Calculated properties

1. BaLu2O4 (space group Cmcm): HSE phonon thermal conductivity along a at room temperature from the BTE with HSE06 force constants 9.27 W/mK, lattice thermal conductivity along the b axis at room temperature from the Boltzmann transport equation with HSE06 5.96 W/mK, lattice thermal conductivity along the c axis at room temperature (BTE, HSE06) 5.62 W/mK, cutoff MFP giving half of the total lattice thermal conductivity at room temperature by the BTE with the HSE06 hybrid functional 24.8 nm, κ_L,avg (300 K, isotopically pure, BTE, HSE06) 6.96 W/mK, HSE06-BTE ratio of four-phonon to total scattering for heat-conducting modes at room temperature 7.0 %
2. ZnMnGeO4 (space group Pnma): r2SCAN+U mass density 5.19 g/cm^3, decomposition energy (negative if stable) 23 meV per atom
3. Al1 Ba1 Ga1 O4 (space group #5): r²SCAN computed energy band gap 4.3 eV
4. ordered Hf0.5Ti0.5O2 (space group #18): r2SCANh static ε_r 60; vs experiment: Hf0.5Ti0.5O2 (alloy, Pbcn): static permittivity 33 (293 K, dielectric measurement at 1 kHz)
5. B3 Ir1 (space group #194): r²SCAN enthalpy of formation 0.0 eV/atom
6. Bi1 Sc1 Zr1 (space group #139): r2SCAN+rVV10 net magnetization 0.0 Bohr magnetons per atom
7. β-Ag2Se: r2SCAN+rVV10 mass density 8.31 g/cm^3, decomposition energy (negative if stable) -68 meV per atom, E_coh 3.14 eV/atom, density of states at the Fermi energy 0.02 per eV per atom; vs experiment: density 8.25 g/cm³ (α, orthorhombic, pycnometric), cohesive energy 2.91 eV per atom (heats of formation)
8. Ge1 In2 Te1 (space group #122): HSE06+D3 enthalpy of formation -0.1 eV/atom
9. Pb3 Sn1 (001) (space group #115): r²SCAN vacuum work function 4.0 eV
10. YHf3N4 (space group Cmmm): r²SCAN shear modulus G 171 GPa, modulus of elasticity 418 GPa
11. sudovikovite (PtSe2): Meep, on r2SCAN+D4 polarization extinction ratio (PER) of the wire grid at 248 nm 19.7 dB, optical transmission through the wire-grid polarizer (WGP) at 248 nm 48 %
12. Dy2 Ga9 Ru3 (space group #63): r²SCAN mass density 9.02 g/cm^3, decomposition energy (negative if stable) -7 meV per atom, density of states at the Fermi energy 0.43 per eV per atom